DFT results

Crystal; Space group; Functional; Bandgap (r2SCAN, SOC included) [eV]; lab value
KAc2TaO6; C2/m; r2SCAN with spin–orbit coupling; 4.21; -
LiCa2IO6; R-3; r2SCAN with spin–orbit coupling; 3.87; -
K2YSbTe4; P2/m; r2SCAN with spin–orbit coupling; 1.39; -
CsK3Mg2Sn2; Pm; r2SCAN with spin–orbit coupling; 0.39; -
GeSiSe3; C2/m; r2SCAN with spin–orbit coupling; 1.08; -
RbCuHfSe2S; Cmcm; r2SCAN with spin–orbit coupling; 0.76; -
C3H10Cl2N2O4; P-1; r2SCAN with spin–orbit coupling; 6.22; -
Rb2NaGaAs2; Ibam; r2SCAN with spin–orbit coupling; 1.35; -
C9H14N4O4; P21; r2SCAN with spin–orbit coupling; 3.52; -
NaBiCd2O4; I-4m2; r2SCAN with spin–orbit coupling; 0.37; -
BeCdSn2As4; I-42m; r2SCAN with spin–orbit coupling; 0.24; -
CuBS2; I-42d; r2SCAN with spin–orbit coupling; 1.95; band gap = 3.61 eV (powder, UV-Vis diffuse reflectance)
AsO2; P21/m; r2SCAN with spin–orbit coupling; 4.02; -
antiperovskite Ca3SnO; -; r2SCAN with spin–orbit coupling; 0.00; -
Fr2Cd2Te3; C2/m; r2SCAN with spin–orbit coupling; 1.14; -
BaSrSbI; R3m; r2SCAN with spin–orbit coupling; 1.35; -
Ag2PbSiF8; P2/m; r2SCAN with spin–orbit coupling; 2.15; -
CsCrO3(OH); P21/c; r2SCAN with spin–orbit coupling; 3.15; -
Rb2ThBr4Cl2; C2/m; r2SCAN with spin–orbit coupling; 4.51; -
CoNbO4; C2/m; r2SCAN with spin–orbit coupling; 1.17; -
LiPbBiF8; I-4; r2SCAN with spin–orbit coupling; 3.01; -
CeS3; P21/m; r2SCAN with spin–orbit coupling; 0.77; -
Ag3AsS3; R3c; r2SCAN with spin–orbit coupling; 1.33; band gap = 1.85 eV (proustite, powder, diffuse reflectance spectroscopy)
YAsO3; P21/m; r2SCAN with spin–orbit coupling; 3.05; -